DFT results

1. 14H-SiC, -0.8% uniaxial strain along [11-20]: DFT (PBEsol) lattice parameter a 3.079 Å, cell length c 35.28 Å, crystallographic density Dx 3.234 g/cm^3, ⟨dNN⟩ 1.880 Å, d_min(Si–first shell) 1.879 Å, maximum first-shell Si–neighbour separation r_max 1.893 Å; vs lab value: unstrained SiC (P3m1): a = 3.08, c = 35.277 Å (diffraction); unstrained SiC (mixed 4H and 6H, P63mc): density = 3.21 g/cm³ (ceramic, sintered with 1.5 wt% C added, about 0.6 wt% O in powder)
2. Ge3 N4 in #159, -1.6% biaxial strain in the (0001) plane: DFT (PBE) lattice parameter a 8.164 Å, cell length c 6.062 Å, crystallographic density Dx 5.200 g/cm^3, ⟨dNN⟩ 1.839 Å, d_min(N–first shell) 1.831 Å, maximum first-shell N–neighbour separation r_max 1.860 Å; vs lab value: unstrained Ge3 N4 (α, P31c): a = 8.196, c = 5.93 Å, density = 5.25 g/cm³
3. Nb1 O4 W1 in #65, -2.4% biaxial strain in the (100) plane: DFT-LDA lattice parameter a 6.996 Å, b-axis lattice constant 6.831 Å, cell length c 2.687 Å, crystallographic density Dx 8.815 g/cm^3, ⟨dNN⟩ 1.950 Å, d_min(W–first shell) 1.949 Å
4. RuCo3Si8 in R-3m, +1.2% uniaxial strain along [1-100]: DFT (PBE) lattice parameter a 3.816 Å, cell length c 38.71 Å, crystallographic density Dx 5.177 g/cm^3, ⟨dNN⟩ 2.313 Å, d_min(Co–first shell) 2.262 Å, maximum first-shell Co–neighbour separation r_max 2.347 Å
5. Ag1 Bi1 K2 Sb2 in #115: DFT (PBEsol) lattice parameter a 4.905 Å, cell length c 8.235 Å, crystallographic density Dx 5.352 g/cm^3, ⟨dNN⟩ 3.231 Å
6. As2 Ba1 Ni2 in #12, +0.8% biaxial strain in the (001) plane: DFT (PBEsol) lattice parameter a 12.11 Å, b-axis lattice constant 4.144 Å, cell length c 4.125 Å, crystallographic density Dx 6.890 g/cm^3, ⟨dNN⟩ 2.524 Å, d_min(Ni–first shell) 2.316 Å
7. Mo1 S4 V1 in #187, +0.5% biaxial strain in the (0001) plane: PBE+D3(BJ) lattice parameter a 3.161 Å, cell length c 11.79 Å, crystallographic density Dx 4.479 g/cm^3, ⟨dNN⟩ 2.375 Å, d_min(Mo–first shell) 2.400 Å, maximum first-shell Mo–neighbour separation r_max 2.400 Å
8. Mo2 Nb1 P4 Ta1 in #38, +3% biaxial strain in the (001) plane: DFT (r2SCAN) lattice parameter a 3.376 Å, b-axis lattice constant 6.690 Å, cell length c 11.12 Å, crystallographic density Dx 7.799 g/cm^3, ⟨dNN⟩ 2.506 Å, d_min(Nb–first shell) 2.547 Å
9. Pt1 S4 Sn1 in #156, -0.8% uniaxial strain along [11-20]: PBE+D3(BJ) lattice parameter a 3.605 Å, cell length c 10.95 Å, crystallographic density Dx 5.985 g/cm^3, ⟨dNN⟩ 2.477 Å, d_min(S–first shell) 2.394 Å, maximum first-shell S–neighbour separation r_max 2.569 Å
10. ordered GaAs0.6Sb0.4 in #8: DFT (PBE) lattice parameter a 13.92 Å, b-axis lattice constant 4.209 Å, cell length c 10.30 Å, crystallographic density Dx 5.163 g/cm^3, ⟨dNN⟩ 2.536 Å, β (conventional cell) 119.5 deg
11. ordered K0.8Na0.2Cl in #87, at 8 GPa: DFT (PBE) lattice parameter a 9.059 Å, cell length c 5.763 Å, crystallographic density Dx 2.505 g/cm^3, ⟨dNN⟩ 2.772 Å, d_min(Na–first shell) 2.677 Å, maximum first-shell Na–neighbour separation r_max 2.881 Å
12. NbMoS3Se in P3m1: r2SCAN+D3(BJ) lattice parameter a 3.280 Å, cell length c 12.43 Å, crystallographic density Dx 5.220 g/cm^3, ⟨dNN⟩ 2.457 Å, d_min(Se–first shell) 2.576 Å, maximum first-shell Se–neighbour separation r_max 2.576 Å
13. ordered MoS1.5Se0.5 in #156: PBE+D3(BJ) lattice parameter a 3.180 Å, cell length c 12.24 Å, crystallographic density Dx 5.684 g/cm^3, ⟨dNN⟩ 2.422 Å, d_min(S–first shell) 2.397 Å, maximum first-shell S–neighbour separation r_max 2.407 Å
14. tetragonal SrWO4: DFT (PBEsol) lattice parameter a 5.419 Å, cell length c 11.84 Å, crystallographic density Dx 6.408 g/cm^3, ⟨dNN⟩ 1.924 Å, d_min(W–first shell) 1.798 Å, maximum first-shell W–neighbour separation r_max 1.798 Å; vs lab value: a = 5.4 Å (tetragonal), density = 6.372 g/cm³ (tetragonal, X-ray)
15. Cd3 Se2 Te1 in #156, +1% biaxial strain in the (0001) plane: DFT (r2SCAN) lattice parameter a 4.482 Å, cell length c 10.78 Å, crystallographic density Dx 5.516 g/cm^3, ⟨dNN⟩ 2.689 Å, d_min(Cd–first shell) 2.653 Å, maximum first-shell Cd–neighbour separation r_max 2.837 Å
16. double perovskite MgPb2TeO6 in #225: DFT (r2SCAN) lattice parameter a 7.985 Å, crystallographic density Dx 8.640 g/cm^3, ⟨dNN⟩ 2.117 Å, d_min(Te–first shell) 1.921 Å, maximum first-shell Te–neighbour separation r_max 1.921 Å; vs lab value: a = 7.984 Å (cubic)
17. zincblende AlAs, at 4 GPa: DFT (PBE) lattice parameter a 5.632 Å, crystallographic density Dx 3.789 g/cm^3, ⟨dNN⟩ 2.439 Å, d_min(As–first shell) 2.439 Å, maximum first-shell As–neighbour separation r_max 2.439 Å, volumetric change -5.162 %; vs lab value: AlAs (zincblende, F-43m) at ambient pressure: a = 5.661 Å (298 K), density = 3.76 g/cm³
18. La2 O7 Ta1 Y1 in #65, at 5 GPa: DFT (PBEsol) lattice parameter a 7.297 Å, b-axis lattice constant 10.80 Å, cell length c 3.893 Å, crystallographic density Dx 7.139 g/cm^3, ⟨dNN⟩ 2.123 Å, d_min(Y–first shell) 2.346 Å
19. tetradymite-type Sb2SeTe2: PBE+D3(BJ) lattice parameter a 4.190 Å, cell length c 29.34 Å, crystallographic density Dx 6.451 g/cm^3, ⟨dNN⟩ 2.986 Å, d_min(Te–first shell) 2.984 Å, maximum first-shell Te–neighbour separation r_max 2.984 Å; vs lab value: a = 4.178, c = 29.896 Å (rhombohedral tetradymite, 300 K, hexagonal setting, powder XRD)
20. Bi1 Fe1 O3 in #161, no spin: DFT (PBEsol) lattice parameter a 5.403 Å, cell length c 12.83 Å, crystallographic density Dx 9.606 g/cm^3, ⟨dNN⟩ 2.003 Å; vs lab value: Bi1 Fe1 O3 (R3c): a = 5.582, c = 13.875 Å (ceramic, phase in multiphase sample milled 5 h and sintered at 850 °C, XRD Rietveld refinement), density = 8.4 g/cm³
21. Ge2 In2 O7 in #227, -1.2% uniaxial strain along [111]: DFT (PBE) lattice parameter a 9.855 Å, crystallographic density Dx 6.759 g/cm^3, ⟨dNN⟩ 1.966 Å, d_min(Ge–first shell) 1.893 Å, maximum first-shell Ge–neighbour separation r_max 1.921 Å
22. In1 O4 Sb3 Se2 in #38: DFT (PBEsol) lattice parameter a 5.239 Å, b-axis lattice constant 5.240 Å, cell length c 12.07 Å, crystallographic density Dx 7.039 g/cm^3, ⟨dNN⟩ 2.340 Å, d_min(O–first shell) 2.141 Å
23. ordered Ga0.25Al0.75N in #12: DFT (PBEsol) lattice parameter a 10.30 Å, b-axis lattice constant 3.303 Å, cell length c 10.30 Å, crystallographic density Dx 4.244 g/cm^3, ⟨dNN⟩ 1.903 Å, β (conventional cell) 112.5 deg
24. N2 Ti1 W1 in #166, at 3 GPa: DFT (PBE) lattice parameter a 2.997 Å, cell length c 15.11 Å, crystallographic density Dx 11.01 g/cm^3, ⟨dNN⟩ 2.124 Å, d_min(Ti–first shell) 2.107 Å, maximum first-shell Ti–neighbour separation r_max 2.107 Å